Calculated properties

Calculations on potarite (PdHg) (P4/mmm) with r²SCAN yield a formation energy of -0.2 eV per atom. In experiments on it, the formation enthalpy is -11.3 kcal/mol.

With r²SCAN, we obtain for Heusler LuPd2Pb (Fm-3m) a formation energy of -0.7 eV per atom.

With r²SCAN, we obtain for rubidium monophosphide (P212121) a formation energy of -0.5 eV per atom.

Calculations on K2NaVF6 (Fm-3m) with r2SCAN+U yield a formation energy of -3.2 eV per atom.

With r²SCAN, we obtain for LiIn2 (I4/mmm) a formation energy of -0.2 eV per atom.

With HSE06+D3, we obtain for K4H3Cl (Pm-3m) a formation energy of -0.8 eV per atom.

Calculations on sodium magnesium hydride (R-3c) with r²SCAN yield a formation energy of -0.3 eV per atom. Experiment gives NaMgH3 (Pnma) a formation enthalpy of -145 kJ/mol (from hydrogen's equilibrium pressures).

Calculations on Sc2Sn7 (Immm) with r²SCAN yield a formation energy of -0.3 eV per atom.